{"formula": "ordered Hf₀.₈Zr₀.₂Mn", "sg": "P4/mmm, #123", "xc": "DFT (PBEsol)", "remark": "doubtful: the cell isn't fully relaxed", "mean atomic volume [Å³/atom]": 15.2}
{"formula": "TlScK₂Cl₆", "sg": "R3, #146", "case": "R3 atomic arrangement with 100% mixed pairs", "xc": "DFT (PBEsol)", "mean atomic volume [Å³/atom]": 30.7}
{"formula": "Pb2CdSnS4", "sg": "P4mm", "case": "+1.5% biaxial strain in the (001) plane", "xc": "DFT (r2SCAN)", "mean atomic volume [Å³/atom]": 25.5}
{"formula": "TlK₂PO₄", "sg": "Imm2, #44", "xc": "WC", "mean atomic volume [Å³/atom]": 17.2}
{"formula": "Ti₆Sb₂O", "sg": "C2/m, #12", "xc": "hybrid DFT (HSE06)", "mean atomic volume [Å³/atom]": 16.2}
{"formula": "orthorhombic perovskite ZrSrO₃", "sg": "Pnma, #62", "case": "(100) in-plane biaxial strain of +3%", "xc": "DFT (r2SCAN)", "mean atomic volume [Å³/atom]": 14.4, "lab value": "unstrained ZrSrO3 (Pnma): volume 13.79 Å³/atom (diffraction)"}
{"formula": "ordered LaTa₀.₅Nb₀.₅O₄", "sg": "C2, #5", "xc": "DFT (PBEsol)", "mean atomic volume [Å³/atom]": 13.5}
{"formula": "ZrIn₂C", "sg": "P6₃/mmc, #194", "xc": "hybrid DFT (HSE06)", "mean atomic volume [Å³/atom]": 18.9}
{"formula": "AuRhSe2", "sg": "P63/mmc", "xc": "LC-ωPBE", "mean atomic volume [Å³/atom]": 21.2}
{"formula": "In6GaAs6Sb", "sg": "R3m", "case": "+1.2% biaxial strain in the (0001) plane", "xc": "PET-OMat-S (machine-learned potential)", "mean atomic volume [Å³/atom]": 30.3}
{"formula": "InHgBa", "sg": "C2/m, #12", "xc": "PET-OMat-S (machine-learned potential)", "mean atomic volume [Å³/atom]": 33.1}
{"formula": "SnCs₂BrCl₃I₂", "sg": "Amm2, #38", "xc": "DFT (r2SCAN)", "mean atomic volume [Å³/atom]": 38.4}
{"formula": "Cu₂PtIr₃", "sg": "P4mm, #99", "xc": "SevenNet-l3i5 (machine-learned potential)", "mean atomic volume [Å³/atom]": 14.1}
{"formula": "MoCo7", "sg": "P-6m2", "xc": "EAM (force field)", "mean atomic volume [Å³/atom]": 11.7}
{"formula": "Zn₂Cd₅Se₂Te₅", "sg": "R3m, #160", "case": "+1.6% uniaxial deformation along [0001]", "xc": "SevenNet-0 (machine-learned potential)", "mean atomic volume [Å³/atom]": 32.6}
{"formula": "AsSe", "sg": "P63/mmc", "case": "at 4.5 GPa", "xc": "rev-vdW-DF2", "mean atomic volume [Å³/atom]": 24.6, "lab value": "AsSe (P21/c) at ambient pressure: volume 26.63 Å³/atom (diffraction)"}
{"formula": "Hg₃Mg₃Se₂Te₄", "sg": "P3m1, #156", "xc": "MACE-MPA-0 (machine-learned potential)", "mean atomic volume [Å³/atom]": 33.3}
{"formula": "GaAs5Se6Te3", "sg": "P3m1", "case": "+3% biaxial strain in the (0001) plane", "xc": "rev-vdW-DF2", "mean atomic volume [Å³/atom]": 25.0}
{"formula": "Ga₂InTeSe₂", "sg": "P3m1, #156", "case": "(0001) in-plane biaxial strain of +1%", "xc": "HSE06+D3", "mean atomic volume [Å³/atom]": 29.0}
{"formula": "ReMoS₄", "sg": "P3̄m1, #164", "xc": "r2SCAN+D3(BJ)", "mean atomic volume [Å³/atom]": 17.8}
{"formula": "Sb₂SSeTe", "sg": "C2/m, #12", "case": "(100) in-plane biaxial strain of -3%", "xc": "vdW-DF2", "mean atomic volume [Å³/atom]": 31.4}
{"formula": "NiCo₅Ir", "sg": "Cmmm, #65", "case": "(100) in-plane biaxial strain of +3%", "xc": "DFT (r2SCAN)", "remark": "doubtful", "mean atomic volume [Å³/atom]": 11.6}
{"formula": "C₂₂H₂₄S₂", "sg": "P1̄, #2", "xc": "r2SCAN+D4", "mean atomic volume [Å³/atom]": 9.2, "lab value": "volume 9.79 Å³/atom (300 K, diffraction)"}
{"formula": "HfVCN", "sg": "R3m, #160", "case": "-0.75% uniaxial deformation along [11̄00]", "xc": "PET-MAD-S 1.6 (machine-learned potential)", "mean atomic volume [Å³/atom]": 10.4}
{"formula": "MgMnF6", "sg": "P312", "xc": "AM05", "mean atomic volume [Å³/atom]": 11.1}
{"formula": "TaSrNO₂", "sg": "Pmc2₁, #26", "case": "-1% uniaxial deformation along [010]", "xc": "DFT (PBEsol)", "mean atomic volume [Å³/atom]": 13.1}
{"formula": "MgPbSrH₆", "sg": "P3m1, #156", "xc": "DFT (PBEsol)", "mean atomic volume [Å³/atom]": 11.8}
{"formula": "α-CaF₂", "case": "+1% uniaxial deformation along [111]", "xc": "MACE-MPA-0 (machine-learned potential)", "mean atomic volume [Å³/atom]": 14.2, "lab value": "unstrained CaF2 (Fm-3m): volume 13.59 Å³/atom (diffraction)"}
{"formula": "Nb2S5", "sg": "C2/m", "xc": "MACE-MPA-0 (machine-learned potential)", "mean atomic volume [Å³/atom]": 24.4}
{"formula": "Lu4CSe3", "sg": "Cmmm", "xc": "SevenNet-0 (machine-learned potential)", "mean atomic volume [Å³/atom]": 20.7}
{"formula": "HfSe₃", "sg": "P2₁/m, #11", "case": "+1% uniaxial deformation along [100]", "xc": "r2SCAN+D3(BJ)", "mean atomic volume [Å³/atom]": 23.6}
{"formula": "ordered Hf₀.₅Zr₀.₅Se₅", "sg": "Amm2, #38", "xc": "rVV10", "mean atomic volume [Å³/atom]": 27.0}